DFT results

Q: What does GGA-PBEsol give for RhB (P63/mmc)?
A: The net magnetic moment μ is 0.00 Bohr magnetons per atom.

Task: estimate the r²SCAN result for triclinic In<sub>3</sub>O<sub>5</sub> (No. 2).
Answer: D<sub>calc</sub> 6.59 g cm⁻³, energy relative to competing phases 84 meV per atom and cohesive energy (E<sub>coh</sub>) 4.33 eV per atom

Task: estimate the r²SCAN result for trigonal Sc<sub>4</sub>In<sub>2</sub>O<sub>9</sub> (No. 165).
Answer: G 79 GPa and E 208 GPa

Task: estimate the r2SCAN+rVV10 result for rhombohedral NiGaTe<sub>2</sub> (No. 166).
Answer: ΔH<sub>f</sub> -0.30 eV per atom

Task: estimate the r²SCAN result for an orthorhombic Pb<sub>2</sub>HgF<sub>6</sub>(130) slab (No. 64).
Answer: surface energy 0.32 J m⁻²

Q: What does r2SCAN+rVV10 give for triclinic HgGaTeI<sub>3</sub> (No. 1)?
A: The ΔH<sub>f</sub> is -0.37 eV per atom.

Q: What does r²SCAN give for rhombohedral Be<sub>7</sub>B<sub>2</sub>C<sub>3</sub> (No. 160)?
A: The computed bandgap is 0.91 eV.

Task: estimate the r2SCAN+U result for tetragonal spinel copper(II) chromite.
Answer: maximum local moment m<sub>max</sub> 2.40 Bohr magnetons, magnetisation μ<sub>0M</sub> 0.82 T and energy of the lowest non-ferromagnetic order relative to the ferromagnetic state 4 meV per magnetic atom
Experimentally, it has an ordered moment of 2.61 μB (for Cr, the total of its ferrimagnetic and antiferromagnetic components, at 2 K, by neutron diffraction, on a powder) and a net moment of 0.104 μB/atom (at 2 K, by SQUID magnetometry, on a powder).

Task: estimate the r²SCAN result for BaMn3S4 (Cmc21).
Answer: computed minimum direct band gap 1.56 eV

Q: What does r²SCAN give for tetragonal Ni<sub>9</sub>Sn (No. 123)?
A: The ΔH<sub>f</sub> is -0.02 eV per atom.

Q: What does r²SCAN give for tetragonal MgFeCu<sub>2</sub> (No. 129) (remark: the magnetic order is undecided)?
A: The maximum local moment m<sub>max</sub> is 3.04 Bohr magnetons, the magnetisation μ<sub>0M</sub> is 0.61 T, the spin polarization ratio at the Fermi energy (absolute value) is 26 % and the energy of the lowest non-ferromagnetic order relative to the ferromagnetic state is 0.0 meV per magnetic atom.

Q: What does r2SCAN+DMFT at 600 K give for β-copper(II) orthovanadate?
A: The magnetic-ion share of the DMFT DOS at the gap edge where that share is smaller (0 if gapless or if a wide band sets the gap) is 39 %.

Q: What does r²SCAN give for tetragonal URuIr<sub>2</sub> (No. 123)?
A: The G is 141 GPa and the E is 362 GPa.

Q: What does r²SCAN give for triclinic Mo<sub>9</sub>Si (No. 2)?
A: The D<sub>calc</sub> is 9.69 g cm⁻³, the energy relative to competing phases is 68 meV per atom, the cohesive energy (E<sub>coh</sub>) is 5.60 eV per atom and the density of states at the Fermi level is 0.50 per eV per atom.

Task: estimate the r2SCAN+U result for monoclinic Lu<sub>2</sub>NiO<sub>5</sub> (No. 14).
Answer: ΔH<sub>f</sub> -2.68 eV per atom

Task: estimate the r²SCAN result for ScB (R-3m).
Answer: ΔH<sub>f</sub> -0.65 eV per atom